Crystal	Space group	Case	Theory	Calculated max. energy gap near EF [eV]	Calculated HOMO-LUMO gap [eV]	lab value
BP	P3m1, trigonal	point defect C_P (site 1 of 2), 1 in 18	HSE	0.895	0.000	undoped BP (F-43m): band gap = 2.0 eV (300 K)
TiSnS3Se	P3m1, trigonal	neutral point defect O_i, 24-atom cell	HSE	0.982	0.982	-
Mg5ZnO6	C2/m, monoclinic	-	HSE03	4.995	4.995	-
CaMgAsBr	Pmm2, orthorhombic	-	HSE06@PBE	1.675	1.675	-